Calculations on Na2CaGeCl6 (R3) with DFT-r2SCAN yield an E_f of -1.90 eV per atom.
With MACE-MPA-0 (machine-learned potential), we obtain for VTa3Nb2C6 (P3m1) an E_f of -0.56 eV per atom.
Calculations on K2TeO4 (I-42m) with DFT-PBEsol yield an E_f of -1.41 eV per atom.
With DFT (LDA), we obtain for A15 trimolybdenum silicide an E_f of -0.37 eV per atom. Experimentally, it has a formation enthalpy of -125.2 kJ/mol (298 K, combustion calorimetry).
Calculations on Fr4Na4TeSe3 (I4mm) with r²SCAN+D4 (remark: doubtful: it includes the strain energy of another functional's geometry) yield an E_f of -1.25 eV per atom.
With DFT-PBEsol, we obtain for Mn4FeNi3 (Fmm2) (remark: doubtful) an E_f of 0.01 eV per atom.
Calculations on Ag2Al2SeS3 (C2) with DFT-PBEsol yield an E_f of -0.71 eV per atom.
With rMS-RPBEl, we obtain for MoPdNi2Ge2 (P4mm) (remark: doubtful: it includes the strain energy of another functional's geometry) an E_f of -0.29 eV per atom.